We ran r²SCAN on Cr2IrB2 (Cmmm) and found that its calculated density is 10.52 g/cc, its decomposition energy (negative if stable) is 29 meV per atom, its E_coh is 5.64 eV atom⁻¹ and its DOS(E_F) is 0.58 per eV per atom.
Experiment gives NiMnO3 (rhombohedral, R-3) a band gap of 2.2 eV (nanostructure, UV-visible absorption). When nickel manganese oxide (NiMnO3) (No. 11) is calculated with r2SCAN+rVV10, the theoretical minimum vertical gap between the valence and conduction bands is 1.24 eV.
We ran r2SCAN+rVV10 on AgHgSbSe4 (I-4) and found that its K_0 is 35 GPa.
When lithium manganese chromium oxide (LiMn3Cr2O8) (No. 1) is calculated with r2SCAN+U, the enthalpy of formation is -2.20 eV atom⁻¹.
When CsNpO4 (P21/c) is calculated with GGA-PBE, the enthalpy of formation is -2.47 eV atom⁻¹.
Experimentally, SrCrF4 (I4/mcm) has a volume of 14.64 Å³/atom (diffraction). When SrCrF4 (I4/mcm) is calculated with GGA-PBE, the mean atomic volume is 15.3 Å3/atom.
We ran r²SCAN on zirconium manganese arsenide (ZrMnAs2) (No. 122) and found that its mean atomic volume is 26.3 Å3/atom.
When YIr4B4 (P42/nmc) is calculated with r²SCAN, the calculated density is 13.93 g/cc, the E_coh is 6.93 eV atom⁻¹ and the DOS(E_F) is 0.368 per eV per atom.
When HfPtSi (Pnma) is measured, the volume is 15.91 Å³/atom (diffraction). We ran r²SCAN on HfPtSi (Pnma) and found that its mean atomic volume is 16.0 Å3/atom.
When Na4P2S7 (Cm) is calculated with r2SCAN+rVV10, the calculated density is 2.19 g/cc, the decomposition energy (negative if stable) is 27 meV per atom and the E_coh is 3.46 eV atom⁻¹.
We ran r²SCAN on intermetallic Na5Li (No. 187) and found that its calculated density is 0.97 g/cc, its decomposition energy (negative if stable) is 22 meV per atom, its E_coh is 1.14 eV atom⁻¹ and its DOS(E_F) is 0.46 per eV per atom.
When the (112) surface of Mn6Zn2N (I4/mmm) is calculated with r²SCAN, the γ_surf is 1.66 J/m^2.
When niobium cobalt silicide (Nb3Co2Si) (No. 227) is calculated with r²SCAN, the mean atomic volume is 14.4 Å3/atom.
We ran HSE on strontium scandium aluminum oxide (Sr2ScAlO5) (No. 46) and found that its theoretical minimum vertical gap between the valence and conduction bands is 4.91 eV.
We ran r²SCAN on potassium lutetium fluoride (KLuF4) (No. 11) and found that its enthalpy of formation is -3.93 eV atom⁻¹.
We ran r2SCAN+rVV10 on intermetallic Mn4Fe2BeAl (No. 25) and found that its magnetic moment is 0.00 Bohr magnetons per atom.
We ran r²SCAN on Eu6N3I2Cl (No. 164) and found that its K_0 is 54 GPa.
We ran GGA-PBE on vanadium manganese boride (VMnB) (No. 189) and found that its K_0 is 284 GPa.
We ran r²SCAN on cubic antiperovskite Mg3PN and found that its theoretical minimum vertical gap between the valence and conduction bands is 2.21 eV.
When Cs3NbO6 (No. 5) is calculated with r²SCAN, the enthalpy of formation is -1.86 eV atom⁻¹.
When intermetallic Hf3CoNi2Ga3 (No. 189) is calculated with r²SCAN, the mean atomic volume is 15.2 Å3/atom.
We ran GGA-PBE on intermetallic Lu3Rh2In3Sn (No. 174) and found that its mean atomic volume is 22.1 Å3/atom.
When thallium vanadium oxide (Tl3VO4) (No. 40) is calculated with HSE, the theoretical minimum vertical gap between the valence and conduction bands is 3.40 eV.
We ran a study of an altermagnet's splitting in HSE06 (with r2SCAN+U's k-mesh correction) on chromium titanium fluoride (CrTiF7) (No. 74) (remark: from a coarse k-mesh) and found that its HSE06-calculated average altermagnetic (AM) splitting of opposite-spin bands is 0.010 eV.